DFT results

formula	symmetry	system	theory	remark	result	experiment
NbWMo$_{4}$ intermetallic	#65	-	HSE06 hybrid DFT	-	density of states within about 0.2 eV of the Fermi energy 0.410 states/eV per atom; G$_{VRH}$ 133.7 GPa; VRH Young's modulus 345.8 GPa; Poisson's ratio (Hill) 0.294; speed of sound (longitudinal, polycrystalline) 6.290 km s⁻¹; speed of sound (shear waves, polycrystal) 3.400 km s⁻¹	-
ordered BaS$_{0.5}$Te$_{0.5}$	#123	-	WC	doubtful: it includes the strain energy of another functional's geometry	ΔE relative to R$\bar{3}$m 61.49 meV per atom	-
LaLuScAu$_{3}$ intermetallic	#139	-	DFT (PBEsol)	-	density of states within about 0.4 eV of the Fermi energy 0.788 states/eV per atom	-
Ta$_{4}$Hf$_{4}$Se$_{3}$S	#107	-	vdW-DF3-opt2	-	density of states within about 0.4 eV of the Fermi energy 0.535 states/eV per atom	-
Zn$_{4}$BeSTe$_{4}$	#82	-	r²SCAN+D3(BJ)	-	hole effective mass (harmonic mean over directions) 0.292 m_e	-
MgYCu$_{2}$ intermetallic	#225	-	DFT (PBEsol)	-	elastic stiffness coefficient c$_{44}$ 25.23 GPa; Poisson's ratio (Hill) 0.355; speed of sound (longitudinal, polycrystalline) 4.431 km s⁻¹; speed of sound (shear waves, polycrystal) 2.100 km s⁻¹; Θ$_{D}$ (elastic) 270.2 K	-
magnesium telluride (MgTe)	#225	+0.5% biaxial strain in the (001) plane	DFT (PBEsol)	-	V/N 25.9 Å³ per atom	unstrained MgTe (P63mc): volume = 32.42 Å³/atom (diffraction)
BaSr$_{2}$CaPd intermetallic	#123	-	AM05	-	minimum optical phonon frequency ω$_{min}$ at the Γ point (imaginary modes negative) 37.09 cm^-1	-
Ta5Ru3	P4/mmm	-	MACE-MPA-0 (machine-learned potential)	doubtful: the cell is unstable against strain in DFT	bulk modulus B$_{0}$ 260 GPa	-
FeMn$_{4}$ intermetallic	#87	-	MEAM (force field)	not the ground state	bulk modulus B$_{0}$ 140 GPa	-
CaZnAl$_{2}$ intermetallic	#166	-	DFT (PBEsol)	-	elastic stiffness coefficient c$_{13}$ 29.50 GPa; elastic stiffness coefficient c$_{33}$ 57.07 GPa; elastic stiffness coefficient c$_{44}$ 31.50 GPa; unscreened plasma energy averaged over polarisation directions 5.021 eV; free-carrier plasma energy in the ab plane 5.168 eV; bare c-axis plasma frequency ω$_{p}$,c 4.711 eV	-
InBi	P4/nmm	+0.8% biaxial strain in the (001) plane	DFT (PBEsol)	-	minimum optical phonon frequency ω$_{min}$ at the Γ point (imaginary modes negative) 38.92 cm^-1	-
potassium tantalum niobium oxide (K$_{2}$TaNbO$_{6}$)	#44	-2% biaxial strain in the (010) plane	DFT (PBEsol)	doubtful: the cell's symmetry or starting geometry may have kept it from a lower structure	E(ε) − E(0) 11.94 meV per atom; direction-averaged in-plane stress σ$_{ip}$ (positive for tension) -8.730 GPa	-
strontium aluminum fluoride (SrAlF$_{6}$)	#225	-	HSE06 hybrid DFT	-	density of states within about 0.2 eV of the Fermi energy 1.515 states/eV per atom; G$_{VRH}$ 10.08 GPa; VRH Young's modulus 28.33 GPa; elastic stiffness coefficient c$_{11}$ 114.0 GPa; elastic stiffness coefficient c$_{12}$ 18.05 GPa; elastic stiffness coefficient c$_{44}$ 0.43 GPa	-
NbNi$_{4}$Al$_{5}$ intermetallic	#123	-	SCAN	-	enthalpy of formation -0.72 eV atom⁻¹	-
columbite-type stannic oxide	-	-	r2SCAN meta-GGA	-	longest center-to-vertex distance in the O coordination polyhedron 2.107 Å	-
BaSr3Cl4F4	I4mm	-	SevenNet-0 (machine-learned potential)	-	minimum optical phonon frequency ω$_{min}$ at the Γ point (imaginary modes negative) 51.97 cm^-1	-
Cs$_{4}$Sr$_{4}$P$_{2}$BiAs	#107	-	DFT (PBEsol)	doubtful	relative permittivity ε$_{r}$ (electronic contribution, averaged over directions) 6.459; directionally averaged long-wavelength refractive index 2.541	-
zinc metasilicate (ZnSiO$_{3}$)	#167	-	MACE-MPA-0 (machine-learned potential)	-	minimum optical phonon frequency ω$_{min}$ at the Γ point (imaginary modes negative) 128.7 cm^-1	-
TiAgAu intermetallic	#107	-	BEEF-vdW	-	enthalpy of formation -0.14 eV atom⁻¹	-
IrPt3	Pm-3m	-	DFT (PBEsol)	doubtful	average v$_{F}$ 3.588 10⁵ m/s	-
ordered GaAs$_{0.5}$Sb$_{0.5}$	#156	-	r²SCAN0	-	calculated minimum direct band gap 0.972 eV	GaAs0.5Sb0.5 (alloy, F-43m): band gap = 0.81 eV
InGa3Al2P6	Cm	-	r²SCAN+SOC	-	hole effective mass (harmonic mean over directions) 0.289 m_e	-
TiW2MoSi8	Pmmm	-	DFT (PBEsol)	without LO-TO splitting	maximum zone-center phonon frequency (no LO-TO splitting) 436 cm^-1	-
antiperovskite Er3InC	-	-	r2SCAN meta-GGA	not the ground state	V/N 22.8 Å³ per atom	-
Au$_{3}$AgZn$_{2}$ intermetallic	#123	-	MACE-MPA-0 (machine-learned potential)	without LO-TO splitting	maximum zone-center phonon frequency (no LO-TO splitting) 151 cm^-1	-
AgCuHgSiTe4	I-4	-	r²SCAN+rVV10	doubtful: the gap is so narrow that the bands may be inverted	hole effective mass (harmonic mean over directions) 0.091 m_e	-
CaNiCN	P4/nmm	-	MACE-MPA-0 (machine-learned potential)	-	elastic stiffness coefficient c$_{44}$ 77.01 GPa; Poisson's ratio (Hill) 0.280; speed of sound (longitudinal, polycrystalline) 6.911 km s⁻¹; speed of sound (shear waves, polycrystal) 3.821 km s⁻¹; Θ$_{D}$ (elastic) 562.2 K	-
MgBaOS	#186	-	PBEsol+D3(BJ)	-	Θ$_{D}$ (elastic) 304.7 K	-
ScPtCu	I4mm	-	DFT (PBEsol)	-	orientation-averaged ρλ product 12.18 10⁻¹⁶ Ω m²; ρ$_{0λ}$ within the basal plane 13.19 10⁻¹⁶ Ω m²; out-of-plane (c-axis) ρλ product 10.57 10⁻¹⁶ Ω m²; Poisson's ratio (Hill) 0.378	-
TiNbWAl intermetallic	#99	at 7.5 GPa	DFT-LDA	-	V/N 15.1 Å³ per atom	-
wolframite-type ScTaO4	P2/c	+2% uniaxial strain along [100]	DFT (PBEsol)	-	calculated E$_{g}$ 4.10 eV	-